DFT results

KCl (space group Cmcm) by MS0 -> volume per atom 39 Å³/atom [observed: KCl (Fm-3m): volume = 31.15 Å³/atom (diffraction)]
bridgmanite (MgSiO3) by r2SCAN+D3(BJ)-ATM -> volume per atom 8 Å³/atom [observed: volume = 8.13 Å³/atom (diffraction)]
Cu2ZnSnS2Te2 (space group Fmm2) by r2SCAN meta-GGA -> volume per atom 24 Å³/atom
B2 YIn (space group Pm-3m) by r2SCAN meta-GGA -> volume per atom 26 Å³/atom [observed: volume = 27.65 Å³/atom (diffraction)]
LaYPt2 (space group Amm2) by SevenNet-0 (machine-learned potential) -> volume per atom 24 Å³/atom
CaScAu2Ga2 (space group P-3m1), at 2 GPa by r2SCAN meta-GGA -> volume per atom 20 Å³/atom
Ta2NiSi2 (space group Immm) by r2SCAN+rVV10 -> volume per atom 14 Å³/atom
LiZnN (space group F-43m), -0.5% uniaxial strain along [111] by SCAN -> volume per atom 10 Å³/atom [observed: unstrained LiZnN (F-43m): volume = 9.67 Å³/atom (diffraction)]